{"compound": "Sr2HfTiO6", "space_group": "I4/m", "system": "(100) surface, 11.2 Å film", "method": "GGA-PBEsol", "ionisation energy [eV]": 6.24}
{"compound": "PdCd₃", "system": "(111) film, approximately 7 Å thick", "method": "GGA-PBEsol", "electron work function [eV]": 4.42}
{"compound": "rhombohedral InGaZnO₄", "space_group": "R3m", "system": "(112̄0) slab, 5.0 Å slab", "method": "HSE06+D3(BJ)-ATM", "electron affinity (EA) [eV]": 4.21}
{"compound": "monoclinic BiSbS₃", "space_group": "P2₁/m", "method": "PET-OMAD-S+D3(BJ) (machine-learned potential)", "volume per atom [Å3/atom]": 23.3}
{"compound": "TaS2", "system": "sheet", "method": "PBE+SOC", "electron work function [eV]": 5.87}
{"compound": "hP12-WB2", "space_group": "P63/mmc", "system": "O substituting for B (site 3 of 3), 4.17% O", "method": "r²SCAN", "mean density of states in a window of roughly ±0.4 eV centred on E_F [states/eV per atom]": 0.288}
{"compound": "InSbTe3", "space_group": "R3m", "system": "sheet, 1 layer", "method": "PBEsol+D3(BJ)", "remark": "doubtful", "electron affinity (EA) [eV]": 4.60}
{"compound": "tetragonal Li₂Mg₂AsP", "space_group": "P4̄m2", "method": "GGA-PBEsol", "volume per atom [Å3/atom]": 18.5}
{"compound": "trigonal In₂AlNP₂", "space_group": "P3m1", "system": "(112̄0) slab, 5.8 Å slab", "method": "HSE06", "calculated minimum vertical band gap [eV]": 1.635}
{"compound": "rock-salt PbSe", "space_group": "Fm3̄m", "system": "(001) slab, 18.6 Å slab", "method": "GGA-PBE", "ionisation energy [eV]": 4.54}
{"compound": "orthorhombic BaZnOS", "space_group": "Cmcm", "measured": "band gap = 3.9 eV (powder, diffuse reflectance)", "method": "HSE06@PBE", "calculated band gap E_g [eV]": 3.43}
{"compound": "monoclinic Ni₃In₂Bi₂", "space_group": "C2/m", "system": "(001) slab, 10.2 Å slab", "method": "GGA-PBEsol", "mean density of states in a window of roughly ±0.2 eV centred on E_F [states/eV per atom]": 0.630}